| crystal | space group | system | method | result | experiment |
|---|---|---|---|---|---|
| tetragonal calcium titanate | - | - | r2SCAN | mean atomic volume 11.2 Å^3/atom | volume = 11.76 Å³/atom (298 K, diffraction) |
| In4GaAs3Sb2 | Imm2 | +2.25% biaxial strain in the (010) plane | HSE06 | near-Fermi-level density of states (DOS, window half-width ≈ 0.2 eV) 0.444 states/eV per atom | - |